DFT results

NbO₂I in Ama2 by r²SCAN → electronic permittivity by r2SCAN 6.30
CsSn(CO3)F in Cm by r²SCAN → theoretical least direct gap 4.38 eV
RhOCl in Pmmn by r²SCAN+rVV10 → net magnetic moment 0.0 μB/atom
CsB3H8 in Fmm2 by r²SCAN → net magnetic moment 0.0 μB/atom
MnRuAs in P63/mmc by r²SCAN → density 8.94 g/cm³, cohesive energy 4.30 eV/atom, states at Fermi level 0.595 per eV per atom
CaFe2Si2 in I4/mmm by r²SCAN → highest vibration at Γ, without the longitudinal shift 368 cm⁻¹, lowest optical vibration 165 cm⁻¹, root-mean-square frequency of the vibrations 260 cm⁻¹
Rb₂PtC₂ in P-3m1 by the Bethe-Salpeter equation (on r²SCAN's bands) → binding energy of the lowest singlet exciton by the Bethe-Salpeter equation 0.305 eV, height of the first bright exciton above the lowest singlet 38 meV, separation of the lowest singlet from the first that isn't dark 0.000 meV, total oscillator strength of the first bright exciton 5.40 per nm³, best-polarised oscillator strength of the first bright exciton 16.2 per nm³, height of the lowest singlet exciton above the lowest triplet 110.6 meV
CsYZnSe₃ in Cmcm by HSE → theoretical band gap 3.0 eV; vs lab value: band gap = 2.41 eV ((010) face, optical)
TlCuMgTe2 in I-4m2 by r²SCAN+rVV10 → volume 28 Å³/atom
Sr₅Ga₅Si₃H₂ in R3m by r²SCAN → logarithmic mean energy of the phonons that couple in r2SCAN 6.8 meV, London penetration depth without defects in r2SCAN 100 nm, coherence length without defects in r2SCAN 107 nm, spread of the superconducting gap over the Fermi surface in r2SCAN 167 %, product of λ and the phonons' mean square energy in r2SCAN 182 meV²
PbBi2S4 in Pnma by r²SCAN → mean electron effective mass 0.53 m_e
K₂HgSiSe₄ in I-42m by r²SCAN+rVV10 → formation energy -0.9 eV/atom
AcZnGaH in P3m1 by r²SCAN → formation energy -0.5 eV/atom
Ca₃Ag₂ZnPb₃ in P-6m2 by r²SCAN → formation energy -0.4 eV/atom
ordered Sc₀.₅Al₀.₅N in Pmc2₁ by r²SCAN → volume 12 Å³/atom
Ca₃Ir(CN)₃ in P6₃/m by r²SCAN → volume 16 Å³/atom